First-principles data

Q: What does PBEsol+SOC give for SrGdO4 (Cm) (on the lattice of SrLaO4) (remark: doubtful: the cells may be in different spin or electronic states, so their differences needn't come from the stated change)?
A: The theoretical band gap is 0.00 eV.

Q: What does PBEsol give for tetragonal SnCu2Ni (P4/mmm)?
A: The volume is 13.3 Å³/atom.
In the lab, SnCu2Ni (Fm-3m) shows a volume of 13.26 Å³/atom (diffraction).

Q: What does PBEsol give for rhombohedral Cd3MgS2Se2 (R3m)?
A: The volume is 20.5 Å³/atom.

Q: What does AM05 give for hexagonal ZnTe (zinc telluride) (P6_3/mmc)?
A: The volume is 23.3 Å³/atom.
Measurements on ZnTe (F-43m) find a volume of 28.22 Å³/atom (diffraction).

Q: What does HSE06 give for trigonal V2Zr4C3 (P31m) (same cell size and shape as Nb4V2C3)?
A: The density of states within about 0.2 eV of the Fermi energy is 0.519 states/eV per atom.

Task: estimate the r2SCAN result for monoclinic ZnMgCdTe3 (Cc).
Answer: electron band mass 0.14 m_0

Q: What does PBEsol+D3(BJ) give for orthorhombic AgAlO2 (silver aluminium oxide) (Pna2_1)?
A: The ΔHf is -1.95 eV/atom.

Task: estimate the r2SCAN result for CaLa2GeN (P4/mmm).
Answer: lowest zone-center optical phonon frequency (negative if imaginary) 71.47 cm-1

Task: estimate the PBEsol result for rhombohedral Cs2Ge2O3 (R-3m).
Answer: θD from elastic constants 244.6 K

Task: estimate the PET-MAD-S 1.6 (machine-learned potential) result for cubic GaZr3C (Pm-3m).
Answer: volume 18.3 Å³/atom

Task: estimate the DD-PBE0 result for NaAlAsH (P63mc) (-2% uniaxial strain along [11-20]).
Answer: theoretical band gap 2.84 eV

Q: What does PET-OMat-S (machine-learned potential) give for BeZn3SeTeS2 (Pmm2)?
A: The ΔHf is -0.68 eV/atom.

Q: What does LDA+U give for rhombohedral PbPtF6 (R-3)?
A: The directionally averaged hole effective mass (harmonic mean) is 2.199 m_0.

Q: What does PET-OMAD-S (machine-learned potential) give for trigonal TiScN (P3m1)?
A: The ΔHf is -1.41 eV/atom.

Task: estimate the r2SCAN result for monoclinic In3NiCo2 (C2/m) (remark: without LO-TO splitting).
Answer: highest phonon wavenumber at q = 0 (without LO–TO splitting) 224 cm-1

Q: What does vdW-DF2 give for SrCaTi2N4 (P4mm)?
A: The directionally averaged hole effective mass (harmonic mean) is 0.473 m_0, the Hill shear modulus is 36.93 GPa, the Hill-averaged Young's modulus is 100.5 GPa, the elastic tensor component C11 is 161.5 GPa and the elastic tensor component C12 is 150.5 GPa.

Task: estimate the r2SCAN result for orthorhombic CuIr3 (Pmmm).
Answer: lattice parameter along the a axis 2.710 Å, cell parameter along the b axis 3.766 Å, length of lattice vector c 5.343 Å, D_calc 19.50 g/cm³ and average nearest-neighbor distance ⟨dNN⟩ 2.649 Å

Q: What does Stillinger-Weber (force field) give for CdHgZn2S4 (Cm) (at 4 GPa) (remark: without LO-TO splitting)?
A: The highest phonon wavenumber at q = 0 (without LO–TO splitting) is 473 cm-1.

Task: estimate the PBEsol result for rhombohedral Ni3B (trinickel boride) (R-3c) (same cell size and shape as Ni3C).
Answer: density of states within about 0.2 eV of the Fermi energy 0.452 states/eV per atom

Task: estimate the PET-MAD-S 1.6+D3(BJ) (machine-learned potential) result for Rb2TiCl4Br2 (I4/mmm).
Answer: volume 28.4 Å³/atom

Task: estimate the r2SCAN result for cubic AlB3N4 (P-43m) (uniaxial ε_[111] = +3%, ε⊥ = 0).
Answer: average nearest-neighbor distance ⟨dNN⟩ 1.642 Å, d_min(N–first shell) 1.620 Å and distance from nitrogen to the furthest atom in its first coordination sphere 1.804 Å

Task: estimate the PBEsol result for tetragonal Mn2Zr (I4/mmm) (same cell size and shape as VMn2) (remark: without LO-TO splitting).
Answer: highest phonon wavenumber at q = 0 (without LO–TO splitting) 344 cm-1

Task: estimate the PET-OMAD-S (machine-learned potential) result for rhombohedral ordered Be2Si0.5Ge0.5 (R-3m).
Answer: elastic tensor component C44 37.73 GPa, Poisson's ratio (Hill) 0.284, longitudinal acoustic velocity (polycrystalline average) 7.034 km s⁻¹, vt (polycrystal) 3.866 km s⁻¹ and θD from elastic constants 554.2 K

Q: What does WC give for zinc-blende ZnS (F-43m) (+3% uniaxial strain along [110])?
A: The theoretical smallest direct gap is 1.852 eV.
Experimentally, unstrained ZnS (zinc blende, F-43m) has a band gap of 3.68 eV (direct, bulk).